{"formula": "ordered MnSe0.5Te0.5", "sg": "#187", "xc": "PET-OMat-S (machine-learned potential)", "volume [Å³/atom]": 21.2}
{"formula": "Si15C", "sg": "Amm2", "xc": "PBE", "volume [Å³/atom]": 19.0}
{"formula": "Sr2PbTi3O9", "sg": "P4/mmm", "case": "+0.5% biaxial strain in the (001) plane", "xc": "r2SCAN", "volume [Å³/atom]": 12.1}
{"formula": "Cd6S3SeTe2", "sg": "#156", "xc": "LDA", "volume [Å³/atom]": 27.4}
{"formula": "B2 AlRu", "xc": "PBE", "volume [Å³/atom]": 13.6, "experiment": "volume = 13.39 Å³/atom (diffraction)"}
{"formula": "diamond-cubic Ge", "sg": "Fd-3m", "xc": "SevenNet-0 (machine-learned potential)", "volume [Å³/atom]": 23.8, "experiment": "volume = 22.64 Å³/atom (298 K, diffraction)"}
{"formula": "CdZnS2", "sg": "P3m1", "case": "+4.5% biaxial strain in the (11-20) plane", "xc": "LDA", "volume [Å³/atom]": 22.6}
{"formula": "HfZrO4", "sg": "Pc", "xc": "PET-OMAD-S (machine-learned potential)", "volume [Å³/atom]": 11.1}
{"formula": "Sr2PbZrO6", "sg": "#123", "case": "at 4.5 GPa", "xc": "PBEsol", "volume [Å³/atom]": 14.2}
{"formula": "Y3Si6N11", "sg": "P4bm", "case": "at 4.5 GPa", "xc": "PET-OMAD-S (machine-learned potential)", "volume [Å³/atom]": 11.5}
{"formula": "CoPt3Ni2Si3", "sg": "#119", "xc": "r2SCAN", "volume [Å³/atom]": 14.4}
{"formula": "defect chalcopyrite CdGa2Te4", "sg": "I-4", "case": "-1.5% uniaxial strain along [001]", "xc": "PBE", "volume [Å³/atom]": 33.3, "experiment": "unstrained CdGa2Te4 (I-4): volume = 31.32 Å³/atom (diffraction)"}
{"formula": "Mg2GeSiN4", "sg": "#7", "case": "at 5 GPa", "xc": "SevenNet-0 (machine-learned potential)", "volume [Å³/atom]": 11.1}
{"formula": "Ag2In2SeTe3", "sg": "#38", "xc": "PET-MAD-S 1.6 (machine-learned potential)", "volume [Å³/atom]": 32.6}
{"formula": "Be2Zn2STe3", "sg": "#8", "xc": "MACE-MPA-0 (machine-learned potential)", "volume [Å³/atom]": 23.7}
{"formula": "Ca2VFeO5", "sg": "#9", "xc": "PBE+U", "volume [Å³/atom]": 13.0}